Calculations on GeLaPt<sub>2</sub>Si(010) (Pmm2, no. 25) (15.1 Å film) with GGA-PBE yield a density of states within about 0.2 eV of the Fermi energy of 0.504 states/eV per atom.
With GGA-PBE, we obtain for AgAu(11-20) (P-6m2, no. 187) (10.1 Å film) (remark: doubtful) a density of states within about 0.2 eV of the Fermi energy of 0.259 states/eV per atom.
Calculations on 1T-nickel ditelluride(10-10) (P-3m1, no. 164) (6.6 Å film) with GGA-PBEsol yield a vacuum work function of 5.0 eV. Experiment gives NiTe2 (P-3m1) a work function of 4.5 eV (single crystal, (0001) face, 300 K, low-energy cutoff in two-photon photoemission).
With GGA-PBE, we obtain for the (010) surface of NbWMo (Fmm2) (9.1 Å film) a vacuum work function of 4.5 eV.
With GGA-PBEsol, we obtain for the neutral Vac<sub>Ni</sub> defect in nickel diarsenide (NiAs<sub>2</sub>) (P-1, no. 2) (30-atom cell, Ni-rich) a ΔE<sub>f</sub> of 1.7 eV.
With MACE-MPA-0 (machine-learned potential), we obtain for Ni3Al4 (C2/m) a Voigt–Reuss–Hill shear modulus of 55.44 GPa and a VRH Young's modulus of 148.2 GPa.
With GGA-PBE, we obtain for tin disulfide (SnS<sub>2</sub>) (Fd-3m, no. 227) an average volume per atom of 24 Å3/atom.
Calculations on a sheet of CoSO (P3m1) (3 layers) with PBE+D3(BJ) (remark: doubtful) yield a vacuum work function of 5.5 eV.
Calculations on As<sub>2</sub>In<sub>5</sub>Sb<sub>3</sub>(11-20) (R3m, no. 160) (9.0 Å film) with r²SCAN yield a conduction band minimum below the vacuum level of 3.9 eV.
Calculations on an ultrathin sheet of MoReS<sub>4</sub> (Pmma, no. 51) (2 layers) with GGA-PBE yield a density of states within about 0.2 eV of the Fermi energy of 0.471 states/eV per atom.
With r²SCAN, we obtain for the neutral Vac<sub>As</sub> defect (site 1 of 2) in Al<sub>4</sub>As<sub>2</sub>PSb (P3m1, no. 156) (32-atom cell) (remark: doubtful) a net spin magnetic moment per cell of 0.335 μ_B and a largest local magnetic moment (spin contribution) of 0.019 μ_B.
With LDA, we obtain for a neutral N vacancy (site 7 of 16) in Si9Ge3N16 (P1) (28-atom cell) an average outward displacement of the defect's nearest neighbors of -0.090 Å and a greatest distance moved by any host atom of 0.145 Å.
With GGA-PBEsol, we obtain for MgO<sub>6</sub>SnSrZr (I-4, no. 82) an E<sub>f</sub> of -2.6 eV/atom.
With GGA-PBEsol, we obtain for the (10-10) surface of InAlO3 (P63/mmc) (5.6 Å film) a conduction band minimum below the vacuum level of 4.5 eV.
With optB86b-vdW, we obtain for the In<sub>Ir</sub> defect in Ir<sub>2</sub>Pd (I4/mmm, no. 139) (1 in 18) (remark: doubtful: it includes the strain energy of another functional's geometry) a ΔE<sub>sub</sub> of -0.2 eV.
With rev-vdW-DF2, we obtain for Al<sub>2</sub>InP<sub>3</sub>(100) (Cmc2<sub>1</sub>, no. 36) (6.0 Å film) (remark: doubtful: it includes the strain energy of another functional's geometry) a specific surface energy of 1.0 J/m2.
Calculations on a sheet of Ge2SSe (Pm) (1 layer) with GLLB-SC yield a directional harmonic mean hole mass ⟨1/m<sub>h</sub>*⟩⁻¹ of 0.320 m_0.
With r²SCAN, we obtain for LiTiO2 (I41/amd) a density of states within about 0.2 eV of the Fermi energy of 0.289 states/eV per atom.
Calculations on the (110) surface of BeTe (F-43m) (11.9 Å film) with HSE yield a computed band gap of 2.4 eV. Measurements on bulk BeTe (zincblende, F-43m) find a band gap of 2.7 eV.
With r²SCAN, we obtain for the neutral Ge<sub>Zn</sub> defect in chalcopyrite zinc germanium phosphide (I-42d, no. 122) (32-atom cell) a computed largest spacing between adjacent energy levels near the Fermi level of 0.783 eV and a computed energy separation between the highest filled and lowest empty states of 0.000 eV. Measurements on undoped ZnGeP2 (chalcopyrite, I-42d) find a band gap of 2.2 eV (0 K, direct).
Calculations on As<sub>4</sub>Be<sub>2</sub>GeSi (I-4, no. 82) with GGA-PBE (remark: doubtful) yield a static dielectric constant κ of 13.
Calculations on a slab cut parallel to the (001) plane of tin dioxide (SnO<sub>2</sub>) (about 8 Å thick, with Si for the outermost Sn) with RPBE yield a computed lowest direct band-gap energy E<sub>dir</sub> of 0.459 eV.
With HSE, we obtain for an ultrathin sheet of Hf<sub>3</sub>Se<sub>5</sub>Te a conduction band minimum below the vacuum level of 4.7 eV.
With GGA-PBEsol, we obtain for the (001) surface plane of calcium carbide (CaC<sub>2</sub>) (I4/mmm, no. 139) (12.7 Å film) a conduction band minimum below the vacuum level of 4.6 eV.